Computed values

- CdHg$_2$SeTe$_2$ (space group P3m1), (11$\bar{2}$0) surface, 9.2 Å thick: HSE ionization potential 5.62 eV
- CuScTe$_2$ (space group P3m1): GGA-PBE ΔE$_f$ -0.76 eV atom⁻¹
- Al$_5$IrRh$_4$ (space group P4/m), neutral vacancy on the Rh sublattice (VRh), 30-atom host supercell, chemical potentials taken from the elemental phases: GGA-PBEsol formation energy 2.03 eV
- GeSiO4 (space group P21), (001) surface, 14.3 Å film: GGA-PBE ionization potential 8.07 eV
- Ba$_3$P (space group P$\bar{3}$1m), Ba-site K (KBa), 1/18 substitution: BLYP near-Fermi-level density of states (DOS, window half-width ≈ 0.4 eV) 0.724 states/eV per atom
- ferroelectric LiNbO3 (space group R3c): r²SCAN atomic volume 10.6 Å3/atom [measured: volume = 10.62 Å³/atom (293 K, diffraction)]
- AlB2-type vanadium diboride (space group P6/mmm), (11$\bar{2}$0) surface, 9.0 Å thick: GGA-PBE nearest-neighbor distance averaged over all atoms 1.901 angstrom, film thickness measured between the outermost atomic centers 7.533 angstrom, smallest interatomic separation 1.690 angstrom
- CTiW (space group P3m1): DFT-LDA (remark: doubtful: it includes the strain energy of another functional's geometry) ΔE$_f$ -0.53 eV atom⁻¹
- β-Cu2HgI4 (space group I-42m), (101) surface, 11.1 Å film: DFT-LDA ionization potential 5.43 eV
- Pb2TeS (space group P4/mmm): GGA-PBE atomic volume 31.5 Å3/atom
- ZnTe (space group F-43m), (110) surface, 10.9 Å film: rSCAN theoretical E$_g$^dir 2.051 eV [measured: bulk ZnTe (zincblende, F-43m): band gap = 2.28 eV (300 K)]
- SrCaTi2O6 (space group I-42m), Pb substituting for Sr, 1 in 4: rSCAN (remark: doubtful: it includes the strain energy of another functional's geometry) energy of substitution 4.72 eV
- MoN$_2$Ta (space group P$\bar{3}$m1), (10$\bar{1}$0) surface, 5.0 Å thick: optB88-vdW (remark: doubtful) near-Fermi-level density of states (DOS, window half-width ≈ 0.2 eV) 0.375 states/eV per atom
- MoN$_2$W (space group P3m1), W-site In (InW) (site 1 of 2), 1/8 substitution: RPBE near-Fermi-level density of states (DOS, window half-width ≈ 0.4 eV) 0.358 states/eV per atom
- Ge$_7$Si$_5$ (space group P3m1), Si-site P (PSi) (site 4 of 5), 1/15 substitution: HSE03 largest on-site spin moment 0.046 Bohr magnetons
- B2 HfRu, (110) surface, 13.6 Å thick: DFT-LDA workfunction 4.54 eV
- Pb2SSe (space group R-3m): GGA-PBEsol lattice constant a 4.245 angstrom, unit cell dimension c 20.79 angstrom
- niningerite (magnesium sulphide), (001) surface, 12.9 Å thick: WC theoretical band gap E$_g$ 2.76 eV
- Bi$_2$NiPd (space group P$\bar{3}$m1): GGA-PBE near-Fermi-level density of states (DOS, window half-width ≈ 0.2 eV) 0.603 states/eV per atom, ⟨v$_F$⟩ 6.416 10⁵ m/s, shear modulus (VRH average) 29.38 GPa, aggregate Young's modulus Y (VRH) 79.55 GPa, stiffness matrix element C11 122.5 GPa, stiffness matrix element C12 71.01 GPa
- half-Heusler BiCuMg (space group F$\bar{4}$3m), (110) surface, 11.2 Å thick: GGA-PBEsol nearest-neighbor distance averaged over all atoms 2.682 angstrom, film thickness measured between the outermost atomic centers 9.294 angstrom, smallest interatomic separation 2.543 angstrom
- 1T-PtSSe, S-site Cl (ClS), with 25% chlorine: rev-vdW-DF2 near-Fermi-level density of states (DOS, window half-width ≈ 0.4 eV) 0.326 states/eV per atom
- HfSeTe (space group P$\bar{3}$m1), 2D form, 2L: r²SCAN workfunction 4.82 eV
- WMoSeTe3 (space group P3m1), Sb substituting for Te (site 3 of 3), 1 in 12: rev-vdW-DF2 (remark: doubtful) average nearest-neighbor distance at the 3-coordinate dopant site 2.778 angstrom
- CaRuO$_3$ (calcium ruthenium trioxide) (space group I4/mcm): r²SCAN near-Fermi-level density of states (DOS, window half-width ≈ 0.4 eV) 0.399 states/eV per atom, spin polarisation in the vicinity of the Fermi level -62.15 %, largest on-site spin moment 1.053 Bohr magnetons